Calculated properties

- InBr, sheet: DFT (PBEsol) hole effective mass mh* harmonically averaged over directions 0.480 m_0
- CrWN2 in P-3m1, -1% uniaxial strain along [0001]: DFT (PBEsol) (remark: doubtful) computed band gap 0.00 eV
- Ga6O in R-3m: MACE-MPA-0 (machine-learned potential) G_VRH 21.11 GPa, Young's modulus (Voigt–Reuss–Hill average) 54.06 GPa, elastic constant C11 82.50 GPa, elastic constant C12 32.64 GPa, elastic constant C13 22.08 GPa, elastic constant C33 58.93 GPa
- W4S3Te5 in Pm, +1% axial strain in the [010] direction: rev-vdW-DF2 DOS within ~0.4 eV of EF 0.285 states/eV per atom, strain energy per atom 1.049 meV atom⁻¹, uniaxial stress (tension positive) 1.360 GPa
- CdHgS2 in P-4m2, -1% uniaxial strain along [110]: DFT (PBEsol) strain energy per atom 0.217 meV atom⁻¹, uniaxial stress (tension positive) -0.250 GPa
- hexagonal Na3P in P6_3/mmc: HSE06 hybrid DFT computed direct band gap 1.128 eV
- WTiS3Se in P3m1: PBE+D3(BJ) density 6.119 g/cm^3, mean NN distance 2.444 Å, lattice constant a 3.240 Å, cell parameter along the c axis 24.29 Å, mean bond length between the Ti site and its 6 nearest neighbours 2.464 Å
- Ba2BiVO6 in Pm: DFT (PBE) (remark: doubtful: it includes the strain energy of another functional's geometry) ΔHf -2.13 eV per atom
- NiSb2 in Pnnm, +1.6% biaxial strain in (010), no Poisson relaxation: DFT (PBEsol) (remark: without LO-TO splitting) maximum zone-center phonon frequency (no LO-TO splitting) 233 cm^-1
- Mg3MnGe2O8 in P2_1/c: PBE+U maximum atom-resolved spin moment 4.620 Bohr magnetons
- Lu in P63/mmc: r2SCAN meta-GGA average volume per atom 29.1 Å³/atom [expt.: volume 29.69 Å³/atom (diffraction)]
- LiCdPO4 in I-4: DFT (PBE) wavenumber of the lowest-lying optical phonon at the Brillouin zone centre (negative if imaginary) 132.0 cm^-1, average ε∞ 2.777, directionally averaged long-wavelength refractive index 1.666, ne − no 0.015